Calculated properties

Q: What does r2SCAN give for a Bi2CaSe2F4(001) slab in I4/mmm, tetragonal?
A: The ionization potential is 6.48 eV.

Task: estimate the r2SCAN result for CsMo6Te7 in R-3.
Answer: magnetic moment 0.00 μB/atom

Q: What does r2SCAN give for a Ga4HgSb4Te(11-20) slab in R3m, rhombohedral?
A: The surface energy is 0.45 J/m2.

Q: What does HSE06 give for MgSr35Ba18O54 in P1, triclinic?
A: The calculated band gap is 4.10 eV.

Q: What does r2SCAN give for AlFe5Si4 in P2_1, monoclinic?
A: The largest atomic moment is 1.83 μB, the magnetisation is 0.66 T, the size of the spin polarisation at Fermi level is 66 % and the lead of parallel spins over the best other order is 12 meV per magnetic atom.

Q: What does r2SCAN give for BePt2V in P4/mmm, tetragonal?
A: The largest atomic moment is 1.57 μB, the magnetisation is 0.00 T, the size of the spin polarisation at Fermi level is 0.00 % and the lead of parallel spins over the best other order is -117 meV per magnetic atom.

Q: What does r²SCAN+U give for a neutral oxygen-site vacancy in SnTi2PbO6 in Amm2, orthorhombic?
A: The change of the net moment by a vacancy is 2 μB.

Task: estimate the r2SCAN result for Mn2SmSi2 in I4/mmm, tetragonal.
Answer: volume 17.4 Å³/atom

Task: estimate the r²SCAN+rVV10 result for the carbon interstitial in BeHg2Te3 in Cmc2_1, orthorhombic (remark: with the framework broken).
Answer: binding energy of one added C atom -4.26 eV

Task: estimate the r2SCAN result for Be3BaO4 in P-62c, hexagonal.
Answer: shear modulus 82 GPa and Young's modulus 207 GPa

Q: What does r2SCAN give for NaCo2Al9 in P6/mmm?
A: The density is 3.12 g/cm³, the energy above competing phases is -15 meV/atom, the cohesive energy is 3.85 eV/atom and the states at Fermi level is 0.20 per eV per atom.

Task: estimate the r2SCAN result for In3Cd3Y2 in Pmmm, orthorhombic.
Answer: density 7.48 g/cm³, energy above competing phases 8 meV/atom, cohesive energy 2.79 eV/atom and states at Fermi level 0.44 per eV per atom

Task: estimate the r²SCAN+rVV10 result for Sc3Ge6N11 in P4bm.
Answer: formation energy -0.58 eV/atom

Task: estimate the r²SCAN+U result for TaCr15Ca16O48 in P-1, triclinic.
Answer: bulk modulus 192 GPa

Task: estimate the an estimate of Ce³⁺'s light (r²SCAN+U ΔSCF and a learned potential's force constants, scaled to measurement) result for ZrGd2O5 in C2/c, monoclinic (remark: in a strongly distorted host).
Answer: estimated energy of Ce³⁺'s 5d-4f emission 2.42 eV

Q: What does r2SCAN give for Ga16Sn7TcO32 in Cm?
A: The formation energy is -1.77 eV/atom.